Calculated properties

rhombohedral intermetallic Sc4RuCu2Ga (space group No. 166), Ge substituting for Ga, 1 in 4 by HISS -> density of states within about 0.4 eV of the Fermi level 0.454 states/eV per atom
tetragonal intermetallic LaAg4Al2 (space group No. 139) by GGA-PBEsol -> lowest optical phonon at the zone centre (negative if imaginary) 45.13 cm⁻¹
L12 Ni3Ge, Ga substituting for Ge, 25% Ga by revTPSS -> density of states within about 0.4 eV of the Fermi level 0.815 states/eV per atom
monoclinic KAgCdS2 (potassium silver cadmium sulfide) (space group No. 13), neutral Cd self-interstitial, 30-atom cell by HSE -> theoretical widest gap near the Fermi level 1.526 eV, theoretical gap between filled and empty levels 1.526 eV [measured: undoped KAgCdS2 (alloy, P-3m1): band gap = 1.92 eV (diffuse reflectance)]
Mo5Cr4 (space group I4/mmm) by GGA-PBEsol -> bulk modulus 273 GPa
rhombohedral Ba3Cr2S6 (barium chromium sulfide) (space group No. 167), Cs substituting for Ba, 1 in 12 by r²SCAN (remark: not the ground state) -> net spin moment of the cell 23 μB, largest spin moment on one atom 2.961 μB
L12 Pt3Sn (space group No. 221), Ca substituting for Sn, 1 in 8 by GGA-PBEsol -> density of states within about 0.4 eV of the Fermi level 0.418 states/eV per atom
monoclinic intermetallic Cu8TiPt2 (space group No. 8) by r²SCAN -> density of states within about 0.4 eV of the Fermi level 0.421 states/eV per atom, energy of mixing from Cu8Ti3 and Cu8Pt3 in the C2/m structure -44.28 meV/atom
rhombohedral intermetallic Co4Pt2Cu (space group No. 166), (11-20) face, 3.9 Å film by EAM (force field) -> surface energy 2.5 J/m2
Mo (space group Pm-3n) by GGA-PBEsol -> theoretical band gap 0.0 eV [measured: Mo (Im-3m): band gap = 0 eV (a metal, no gap)]
hexagonal intermetallic Zr6MnBi2 (space group No. 189) by r²SCAN (remark: doubtful) -> formation energy -0.4 eV/atom
hexagonal ZrNi2Si (zirconium nickel silicide) (space group No. 194), (10-10) face, 10.2 Å film by r²SCAN -> density of states within about 0.2 eV of the Fermi level 0.742 states/eV per atom
rhombohedral Ti4MoC5 (titanium molybdenum carbide) (space group No. 166), N substituting for C (site 1 of 3), 1 in 20 by r2SCAN+SOC -> substitution energy -2.0 eV
tetragonal intermetallic CoNi2Cu2Al5 (space group No. 99), (110) face, 8.2 Å film by r²SCAN -> mean distance to the nearest neighbour 2.459 Å, distance between the film's outermost nuclei 6.416 Å, shortest distance between two atoms 2.369 Å
IrAsTe (space group P213), (001) surface, 9.2 Å film by GGA-PBEsol -> ionization potential 4.8 eV
Cu2P (space group P4/nmm), (100) surface, 10.9 Å film by GGA-PBEsol -> surface energy 1.0 J/m2
monoclinic intermetallic Ru5CuAl6 (space group No. 12), Si substituting for Al (next to 6 Al, 2 Cu and 6 Ru), 1 in 12 by AM05 (remark: doubtful: it includes the strain energy of another functional's geometry) -> substitution energy -0.7 eV
tetragonal intermetallic Pd2CoCuIn8 (space group No. 139) by HSE12s (remark: doubtful) -> energy of mixing from PdCoIn4 and PdCuIn4 in the P4/mmm structure -10.71 meV/atom
VGaO2 (space group R-3m), (11-20) surface, 4.1 Å film by r²SCAN -> surface energy 1.2 J/m2
tetragonal Ga2S2Te (space group No. 109), Se substituting for S, 1 in 12 by GGA-PBEsol -> theoretical widest gap near the Fermi level 1.930 eV, theoretical gap between filled and empty levels 1.930 eV
chalcopyrite CuInSe2, Fe substituting for Cu, 25% Fe by TASK -> net spin moment of the cell 3.042 μB, largest spin moment on one atom 3.051 μB
ScHfCoZn (space group P4mm), Zr substituting for Hf, 25% Zr by PBEsol+DMFT -> largest lasting moment of a d shell in the paramagnet 0.349 μB, largest instantaneous moment of a d shell 1.452 μB
cubic La3Sb (lanthanum antimonide) (space group No. 221), Si substituting for Sb, 1 in 8 by HSE -> density of states within about 0.4 eV of the Fermi level 0.956 states/eV per atom
CrSnO2 (space group P63/mmc), Pb substituting for Sn, 1 in 8 by rev-vdW-DF2 -> density of states within about 0.4 eV of the Fermi level 0.199 states/eV per atom, spin polarisation near the Fermi level 41.66 %, net spin moment of the cell 23.7 μB, largest spin moment on one atom 2.864 μB